La2GeBr2, atomically thin sheet, under an in-plane biaxial strain of +2.4%
functional: DFT-PBEsol
calculated smallest direct gap: 0.573 eV

GeZrSi2O8 [I-4m2]
functional: DFT-r2SCAN
mean electron mass: 0.42 electron masses

Cs2PtI6 [Fm-3m]
functional: DFT-PBE
bulk modulus: 7 GPa

SnGeSiO6 [P2]
functional: DFT-PBEsol
volume: 17 Å³ per atom

WZrSiGe [Pmm2], lattice fixed to that of WTiSiGe
functional: DFT-r2SCAN
density of states within about 0.2 eV of the Fermi level: 0.350 states/eV per atom

AlSbO4 [P3121], -3% (0001) biaxial strain
functional: PBE+D3
energy relative to the unstrained cell: 3.981 meV/atom
mean in-plane stress, positive in tension: -1.530 GPa

Si3GeO8 [C2]
functional: DFT-PBEsol
volume: 15 Å³ per atom

Sr3HfTi2O9 [P-3m1]
functional: DFT-r2SCAN
mean electron mass: 0.66 electron masses

PbZnS2 [P-6m2]
functional: rev-vdW-DF2
lattice constant a: 3.888 Å
lattice constant c: 16.95 Å
density: 5.039 g/cm³
mean distance to the nearest neighbour: 2.479 Å

Zn3Ga [Immm], +1% biaxial strain in the (001) plane
functional: DFT (LDA)
density of states within about 0.2 eV of the Fermi level: 0.290 states/eV per atom
mean Fermi velocity: 13.05 10⁵ m/s

alpha-quartz SiO2 [P3121]
functional: PW91
volume: 13 Å³ per atom
measured: volume 12.58 Å³/atom (diffraction)

PbMgS2 [P3m1]
functional: mBJ
hole mass (harmonic mean over directions): 0.753 m_e

C [Fd-3m], [110]–[001] shear strain: +5.4%
functional: DFT-PBEsol
static permittivity: 6
measured: unstrained C (diamond, Fd-3m): static permittivity 5.5

InGa2AlP4 [Amm2], -1% (100) biaxial strain
functional: GFN1-xTB (tight binding)
energy relative to the unstrained cell: 1.949 meV/atom
mean in-plane stress, positive in tension: -1.377 GPa

ZrTiCo2P2 [P-4m2]
functional: DFT-PBEsol
energy of formation: -1.1 eV per atom

Sc6MgCdC2 [Fm-3m], -1.5% (001) biaxial strain
functional: DFT-PBE
calculated band gap: 0.0 eV

trigonal Te [P3221]
functional: rVV10
lowest optical phonon at the zone centre (negative if imaginary): 78.89 cm⁻¹

CaTi2SnO6 [Fm-3m]
functional: DFT-PBEsol
calculated smallest direct gap: 1.491 eV

Ga5AlN6 [R3]
functional: HSE06@PBE
calculated smallest direct gap: 3.333 eV

Mg2SiSe6S, atomically thin sheet
functional: DFT-r2SCAN
remark: doubtful
ionization potential: 6.3 eV

Hf2Ti3O10 [R-3m], under 5 GPa pressure
functional: DFT-PBE
change in volume: -1.944 %

ZrSnGe2O8 [Cmmm]
functional: DFT-PBEsol
bulk modulus: 214 GPa

Pb2SiC [R3m]
functional: optB88-vdW
density of states within about 0.2 eV of the Fermi level: 0.317 states/eV per atom
mean Fermi velocity: 6.728 10⁵ m/s

MgHgI4 [P-4m2]
functional: PBE+D3(BJ)
volume: 40 Å³ per atom

Ru2RhPt [P3m1], -2.4% axial strain in the [1-100] direction
functional: DFT-PBEsol
volume: 14 Å³ per atom

breithauptite (NiSb) [P63/mmc], -1% biaxial strain in the (0001) plane
functional: PET-MAD-S 1.6 (machine-learned potential)
volume: 17 Å³ per atom
measured: unstrained NiSb (P63/mmc): volume 17.28 Å³/atom (diffraction)

Si2GeSn [P3m1], -4.5% (0001) biaxial strain
functional: GFN1-xTB (tight binding)
energy relative to the unstrained cell: 28.76 meV/atom
mean in-plane stress, positive in tension: -4.205 GPa

HfSi5N8 [I-4]
functional: GFN1-xTB (tight binding)
remark: doubtful: the cell is unstable against strain in DFT
bulk modulus: 189 GPa

CuFePt3Ni3 [P-4m2]
functional: PET-OMat-S (machine-learned potential)
remark: without LO-TO splitting
top optical phonon: 251 cm⁻¹

TiMoCo6 [P-6m2], under biaxial strain of +2.4% in the (0001) plane, other dimensions fixed
functional: DFT (LDA)
density of states within about 0.2 eV of the Fermi level: 1.097 states/eV per atom

Cd7SeSTe5 [Cm]
functional: DFT (LDA)
calculated band gap: 0.4 eV

BiSbSe3 [Immm]
functional: MS2
remark: doubtful: it includes the strain energy of another functional's geometry
energy of formation: 0.0 eV per atom